Calculated properties

- AlZr2Ti (P4/mmm, no. 123): PBEsol (remark: without LO-TO splitting) highest zone-center phonon 280 cm⁻¹
- HfZrRu2Sb2 (P-4m2, no. 115): r²SCAN density 9.503 g/cm³, mean distance to the nearest neighbour 2.725 Å, mean distance from Hf to its 4 nearest neighbours 2.720 Å, mean distance from Zr to its 4 nearest neighbours 2.736 Å
- Ag3AuSe2 (R-3m, no. 166): HSEsol calculated band gap 2.3 eV; vs experimental value: Ag3AuSe2 (I4132): band gap 0.9 eV (powder, diffuse reflectance)
- In3GaAs3Sb (R3m, no. 160): SG4 volume 28 Å³ per atom
- Nb2MoZn (P4/mmm, no. 123), -1.5% uniaxial strain along [110]: HSE06 density of states within about 0.2 eV of the Fermi level 0.307 states/eV per atom, energy relative to the unstrained cell 2.512 meV/atom, uniaxial stress, positive in tension -3.426 GPa
- Pb2Ge2STe3 (R3m, no. 160): HSE06 formation energy -0.2 eV per atom
- LuCuGe (P6_3/mmc, no. 194): HSE06 volume 18 Å³ per atom
- SrAl2S2Se2 (Cccm): PET-OMat-S+D3(BJ) (machine-learned potential) volume 25 Å³ per atom
- Li2AgAsS4 (I-42m, no. 121): HSE06+BSE binding energy of the lowest direct exciton 0.591 eV, energy of the lowest bright exciton 2.603 eV
- Y3As2Bi (P-3m1), +1.6% biaxial strain in the (0001) plane, other dimensions held: r²SCAN lowest optical phonon at the zone centre (negative if imaginary) 79.13 cm⁻¹
- ordered Sn0.125Si0.875 (P3m1, no. 156), +1.2% biaxial strain in the (0001) plane: HSE06 calculated band gap 0.3 eV
- BaAs3 (C2/m, no. 12): r2SCAN+rVV10+SOC calculated band gap 0.0 eV
- NaGeAs (R3m, no. 160): LDA bulk modulus 40 GPa
- PdCu4Sb (F-43m, no. 216), at 4 GPa: PBEsol volume 13 Å³ per atom
- NaOsF6 (R-3): SevenNet-0 (machine-learned potential) volume 14 Å³ per atom
- BaPbW2O8 (I-4m2, no. 119): r²SCAN (remark: doubtful) hole mass (harmonic mean over directions) 1.708 m_e
- LuZr2N3 (P-3m1, no. 164): optB88-vdW density of states within about 0.2 eV of the Fermi level 0.269 states/eV per atom
- Mo3SSe4Te (Cm): rVV10 lowest optical phonon at the zone centre (negative if imaginary) 81.28 cm⁻¹
- Ca2PbBr6 (C2/m, no. 12): rVV10 volume 34 Å³ per atom
- Mo2CrMn3 (R-3m, no. 166), +1% biaxial strain in the (0001) plane: HSE06 lowest optical phonon at the zone centre (negative if imaginary) 138.6 cm⁻¹
- BaCd3Se4 (P6_3/mmc, no. 194): MACE-MPA-0 (machine-learned potential) lowest optical phonon at the zone centre (negative if imaginary) -39.84 cm⁻¹
- Sc2Rh6B (Fm-3m, no. 225), on the lattice of Ti2Rh6B: r²SCAN electron-phonon coupling constant λ 0.256, electrons' mean free path at 300 K 10.40 nm
- HfSn2GeO8 (Cmmm, no. 65): PBEsol calculated band gap 1.8 eV
- Ru2PtAl3 (Cmmm, no. 65), at 3 GPa: r²SCAN lattice constant a 4.170 Å, lattice constant b 12.55 Å, lattice constant c 3.049 Å, density 9.954 g/cm³, mean distance to the nearest neighbour 2.558 Å, shortest distance from Al to its first shell of neighbours 2.546 Å
- LiAgAsCl6 (C2, no. 5): HSE06 formation energy -0.8 eV per atom
- RbVCl3 (P6_3/mmc, no. 194): LDA (remark: not the ground state) lowest optical phonon at the zone centre (negative if imaginary) 52.43 cm⁻¹
- GaB2N2P (P3m1, no. 156): r2SCAN+rVV10 lattice constant a 2.676 Å, lattice constant c 20.64 Å, density 3.901 g/cm³, mean distance to the nearest neighbour 1.798 Å
- HfZrTiS6 (Cm, no. 8), +1.2% uniaxial strain along [010]: rVV10 lowest optical phonon at the zone centre (negative if imaginary) -78.74 cm⁻¹
- CdGeAsP (I212121): SOGGA volume 23 Å³ per atom
- TiMoS2Te2 (P3m1, no. 156): vdW-DF-cx volume 22 Å³ per atom
- C15 NbCo2 (Fd-3m, no. 227): SG4 density of states within about 0.2 eV of the Fermi level 1.566 states/eV per atom
- lanthanum platinum bismuthide (F-43m, no. 216), on the lattice of ScPtBi: HSE06 calculated smallest direct gap 1.152 eV